Computed values

We ran r2SCAN+D3 on rhombohedral diantimony tritelluride and found that its longitudinal sound speed is 3.01 km s⁻¹, its transverse sound velocity v$_t$ is 1.78 km s⁻¹ and its Debye temperature θ$_D$ is 177 K. Measurements on it find a longitudinal speed of sound of 2900 m/s (bulk reference value), a transverse speed of sound of 1.75 km/s (polycrystal, 300 K, resonant ultrasound) and a Debye temperature of 160 K.
We ran vdW-DF3-opt2 on K3YF6 (P21/c) and found that its cell parameter a is 6.273 angstrom, its length of lattice vector b is 6.566 angstrom, its cell parameter along the c axis is 10.782 angstrom and its unit-cell angle β is 124.10 deg. Measurements on it find a = 6.338, b = 6.543 Å (single crystal, single-crystal X-ray diffraction, on the paper's own axes).
We ran r²SCAN on TmNi2B2C (I4/mmm) and found that its longitudinal sound speed is 6.11 km s⁻¹, its transverse sound velocity v$_t$ is 3.15 km s⁻¹ and its Debye temperature θ$_D$ is 474 K. When TmNi2B2C (phase not stated) is measured, the Debye temperature is 320 K (1.5 to 400 K, calorimetric, specific heat).
We ran PBE+U on Sn$_2$Co$_3$S$_2$ (R$\bar{3}$m) and found that its longitudinal sound speed is 4.02 km s⁻¹, its transverse sound velocity v$_t$ is 2.15 km s⁻¹ and its Debye temperature θ$_D$ is 272 K.
We ran PBEsol on orthorhombic yttrium monoaluminate and found that its ε$_∞$ is 4.16. Measurements on YAlO3 (Pnma) find an electronic permittivity of 3.7 (orthorhombic distorted perovskite (Pbnm), single crystal, along c, 300 K, spectroscopic ellipsometry).
When half-Heusler SnPtMn (F$\bar{4}$3m) is calculated with PET-OMat (a learned potential that was trained on PBE), at its own relaxed structure and not DFT's, the heat of formation is -0.33 eV atom⁻¹.
We ran revTPSS on Rb4Ge(P2S6)2 (C2/c) and found that its cell parameter a is 12.729 angstrom, its length of lattice vector b is 8.341 angstrom, its cell parameter along the c axis is 24.069 angstrom and its unit-cell angle β is 101.64 deg.
We ran r²SCAN on tetragonal zircon bismuth vanadium tetraoxide and found that its mean atomic volume is 14.3 Å3/atom. When it is measured, the volume is 14.63 Å³/atom (diffraction).
When Bi$_4$GeTe$_7$ (P$\bar{3}$m1) is calculated with revPBE (remark: it relaxed far from the starting structure), the heat of formation is -0.23 eV atom⁻¹. As measured, it has a formation enthalpy of -191 kJ/mol, or -0.165 eV/atom.
When Na2B8O13 (P21/c) is calculated with revPBE (remark: it relaxed far from the starting structure), the cell parameter a is 8.823 angstrom, the length of lattice vector b is 18.324 angstrom, the cell parameter along the c axis is 6.755 angstrom and the unit-cell angle β is 93.11 deg.
When rock-salt lead monotelluride is calculated with HSE06, the cell parameter a is 6.518 angstrom. Experimentally, it has a = 6.462 Å (298 K).
We ran HSE06 on cubic caesium silver bismuth bromide and found that its calculated minimum direct band gap is 3.24 eV. Measurements on Cs2AgBiBr6 (Fm-3m) find a smallest direct gap of 2.5 eV (film, optical absorption).